Calculated properties

Rb2KAu3As2 in R-3m, at 2 GPa | DFT-HSE06 | calculated band gap: 1.66 eV
RuWO4 in I41md | HISS | calculated band gap: 1.58 eV
Ag1 F4 Sc1 in P4/mmm, No. 123 | DFT-HSE06 | calculated band gap: 4.68 eV
Zr2Ti3VO2 in Imm2, -3.6% uniaxial strain along [010] | DFT-PBEsol | calculated band gap: 0.00 eV
TeO3 in R-3c, -1% biaxial strain in the (0001) plane | SOGGA11-X | calculated band gap: 5.20 eV; vs observed: unstrained TeO3 (VF3-type rhombohedral (phase I, beta-TeO3), R-3c): band gap 3.25 eV (powder)
Heusler ScCu2In in Fm-3m, No. 225, (001) biaxial strain, ε = -1% | r²SCAN+D3(BJ)-ATM+SOC | calculated band gap: 0.00 eV
Be1 Te3 Zn2 in Cc, No. 9 | HISS | calculated band gap: 3.11 eV
ordered In0.25Ga0.5Al0.25 in Pmmm, No. 47 | HSE12 | calculated band gap: 0.00 eV
tetragonal yttrium oxyfluoride in P4/nmm, No. 129 | DFT-HSE06 | calculated band gap: 6.63 eV; vs observed: YOF (R-3m): band gap 7.2 eV (powder)
Heusler NbNi2Ga in Fm-3m | WC | calculated band gap: 0.00 eV; vs observed: band gap 0 eV (Heusler, a metal, no gap)
Nb1 S2 Te2 Zr1 in Cm, No. 8 | HSE06+D3(BJ) | calculated band gap: 0.00 eV
zinc-blende AlAs in F-43m, -3% uniaxial strain along [110] | DFT-r2SCAN | calculated band gap: 1.54 eV; vs observed: unstrained AlAs (cubic, F-43m): band gap 2.16 eV (indirect)
Nb2WCN2 in Amm2, +4.5% shear strain between [010] and [001] | HSE12+SOC | calculated band gap: 0.00 eV
O in P42/mnm | rVV10 (remark: doubtful: two programs disagree under rVV10) | calculated band gap: 0.82 eV
Cu4 La1 Zn2 in I4/mmm, No. 139 | HSE12+SOC | calculated band gap: 0.00 eV
S4 Sc1 Y1 in P-1, No. 2 | DFT-PBEsol | calculated band gap: 1.44 eV
Ir2 Pt1 Ti3 in P4/mmm, No. 123, (001) biaxial strain, ε = -2.4% | DFT-r2SCAN | calculated band gap: 0.00 eV
Ag1 In2 La1 Zn1 in I-4m2, No. 119 | PBEsol+D3(BJ) | calculated band gap: 0.00 eV
C1 La2 N2 O2 in P-3m1, No. 164 | DFT-HSE06 | calculated band gap: 5.08 eV
B1 P2 Sb1 in P3m1, No. 156 | HSEsol | calculated band gap: 0.00 eV
zircon (ZrSiO4), (110) biaxial strain, ε = +2% | DFT (LDA) | calculated band gap: 4.45 eV; vs observed: unstrained ZrSiO4 (body-centred tetragonal, I41/amd): band gap 6.5 eV (approximate experimental value)
ordered Zn0.25Hg0.75S in Amm2, No. 38, in the ZnHg3Se4 lattice | HISS | calculated band gap: 1.18 eV
Au5InAl4 in P4/mmm | DFT-PBEsol | calculated band gap: 0.00 eV
Na2 Rb2 Se1 Te1 in P4mm, No. 99 | DFT-HSE06 | calculated band gap: 2.71 eV